Crystal, Space group, Case, Functional, Remark, Result, experimental value
tetragonal TlAlF4 (thallium tetrafluoroaluminate), "I4/mcm, No. 140", "neutral aluminum vacancy, supercell of 24 atoms", DFT (PBEsol), -, average outward movement of the atoms coordinating the defect site 0.176 Å; maximum host-atom displacement 1.133 Å, -
tetragonal CdCr2S4 (cadmium thiochromite), "I4_1/amd, No. 141", -, DFT-LDA, "doubtful: the moment doesn't fit the electron count, so bands are partly filled on this k-mesh", largest single-site spin moment (m_max) 2.651 Bohr magnetons, "CdCr2S4 (normal cubic spinel, Fd-3m): ordered moment 3 μB (single crystal, for Cr, 2 K, SQUID magnetometry)"
Hf2CSn MAX phase, -, "neutral tin vacancy, supercell of 32 atoms", DFT (PBEsol), -, average outward movement of the atoms coordinating the defect site -0.011 Å; maximum host-atom displacement 0.058 Å, -
Fe2GaN3, Imm2, "(010) surface, 18.9 Å film", DFT (PBE), doubtful, DOS within ~0.2 eV of EF 0.554 states/eV per atom, -
Al3GaAs4, P-43m, "In substituting for Ga, 1 in 4", PBE+D3(BJ), doubtful: it includes the strain energy of another functional's geometry, energy of substitution 0.28 eV, -
monoclinic Mo3Nb2ZrC6, "P2/m, No. 10", -, DFT (PBEsol), -, E_f -0.33 eV atom⁻¹, -
monoclinic Cu3Ni2, "C2/m, No. 12", -, PET-OMat-S (machine-learned potential), without LO-TO splitting, highest phonon wavenumber at q = 0 (without LO–TO splitting) 252 cm-1, -
ZrPtSi, Pnma, "(001) surface, 7.6 Å film", DFT (PBE), -, E_surf 2.26 J/m2, -
orthorhombic SiGe, "Imm2, No. 44", "indium at the silicon position (site 1 of 3), 1/15 substitution", revPBE, -, calculated maximum bandgap in the neighbourhood of the Fermi energy 0.421 eV; calculated occupied-unoccupied gap 0.000 eV, "Si0.5Ge0.5 (alloy, amorphous): optical gap 1.43 eV (film, hydrogenated a-Si,Ge:H, about 50 at.% Ge, magnetron sputtered, Tauc plot)"
rutile hafnium(IV) oxide, -, "(001) slab, film thickness 8.0 Å", DFT-LDA, -, CBM depth below vacuum 2.39 eV, HfO2 (phase not stated): electron affinity 2.7 eV
L10 CuNi, P4/mmm, -, DFT (PBE), -, cell volume per atom 11.4 Å3/atom, -
trigonal Cu6BrCl5, "P31m, No. 157", -, DFT-LDA, -, calculated band gap Eg 1.08 eV, -
tetragonal BiLi, "P4/mmm, No. 123", "(110) slab, film thickness 4.7 Å", PET-MAD-S 1.6 (machine-learned potential), -, E_surf 0.31 J/m2, -
orthorhombic Ni2CoSi6, "Immm, No. 71", "neutral silicon vacancy (next to 2 Co and 2 Ni), supercell size: 36 atoms, reference: pure elements", DFT (r2SCAN), doubtful: it includes the strain energy of another functional's geometry, energy of formation 1.92 eV, -
InGaS2, -, sheet, DFT (PBE), doubtful, IP 6.23 eV, -
monoclinic ZrTiO4 (zirconium titanate), "C2/m, No. 12", "(100) slab, film thickness 5.1 Å", PBE+U, -, CBM depth below vacuum 2.93 eV, -